DFT results

When cubic Laves phase Au<sub>2</sub>Bi (at 0.5 GPa) is calculated with DFT-PBE, the unit-cell parameter a is 8.069 angstrom, the density ρ is 15.24 g/cc, the mean nearest-neighbour distance is 3.017 angstrom, the shortest Bi nearest-neighbour distance is 3.345 angstrom, the distance from Bi to its farthest first-shell neighbor is 3.494 angstrom and the dilatation ΔV/V is -0.483 %. In the lab, Au2Bi (maldonite, Fd-3m) at ambient pressure shows a density of 15.891 g/cm³ (X-ray density). In the lab, Au2Bi (Fd-3m) at ambient pressure shows a = 7.958 Å.
We ran DFT (LDA) on BaO<sub>6</sub>PbZr<sub>2</sub> (Cm) and found that its density ρ is 7.268 g/cc, its mean nearest-neighbour distance is 2.139 angstrom, its unit-cell parameter a is 5.904 angstrom, its unit-cell edge length b is 5.838 angstrom, its length of lattice vector c is 8.259 angstrom and its interaxial angle β in the conventional cell is 90.12 degrees.